Computed values

CdCN2 [R-3m], uniaxial strain ε = +1.5% along [11-20] by PET-OMat-S (machine-learned potential) -> volume 13.8 A^3/atom; vs expt.: unstrained CdCN2 (R-3m): volume = 13.10 Å³/atom (diffraction)
TiPdCu2 [Pmmn] by HSE06 -> calculated band-gap energy 0.00 eV
SnB2TiO6 [R-3] by HISS -> volume 11.1 A^3/atom
YZrN2 [P4/mmm] by r2SCAN -> a 3.343 Å, unit-cell edge length c 4.720 Å, volumetric mass density 6.552 g/cm³, mean distance to the closest neighbouring atom 2.360 Å
Pd5Zn [P-62m] by r2SCAN -> a 4.751 Å, unit-cell edge length c 4.511 Å, volumetric mass density 11.25 g/cm³, mean distance to the closest neighbouring atom 2.727 Å
W5Ru3 [P4/mmm] by MACE-MPA-0 (machine-learned potential) (remark: without LO-TO splitting) -> highest-frequency Γ mode without LO–TO splitting 193 1/cm
InGa2Al3P6 [P-4m2], pressure: 1 GPa by r2SCAN -> volume change -1.149 %
Sc2SrSnO6 [R3] by PBEsol -> incompressibility 148 GPa
Cd3Zn2STe4 [Cm], -2.4% biaxial strain in the (010) plane by PET-MAD-S 1.6 (machine-learned potential) (remark: without LO-TO splitting) -> highest-frequency Γ mode without LO–TO splitting 296 1/cm
Mg2SiGe2 [Cm] by PET-OMat-S (machine-learned potential) (remark: doubtful: it relaxed to a cell whose proportions differ from the given one's by over 8%) -> polycrystalline shear modulus in the Voigt-Reuss-Hill approximation 12.28 GPa, Hill-averaged Young's modulus 34.04 GPa, ν_VRH 0.387, longitudinal sound speed in the polycrystalline material 4.404 km s⁻¹, aggregate shear-wave velocity VS 1.895 km s⁻¹, Debye temperature (elastic) 229.0 K
In3GaSeS3 [Pm], biaxial ε∥ = -3%, (001) plane by LAK -> calculated band-gap energy 2.24 eV
chalcopyrite-type ZnSnSb2, biaxial ε∥ = +0.75%, (110) plane by GAM (remark: without LO-TO splitting) -> highest-frequency Γ mode without LO–TO splitting 166 1/cm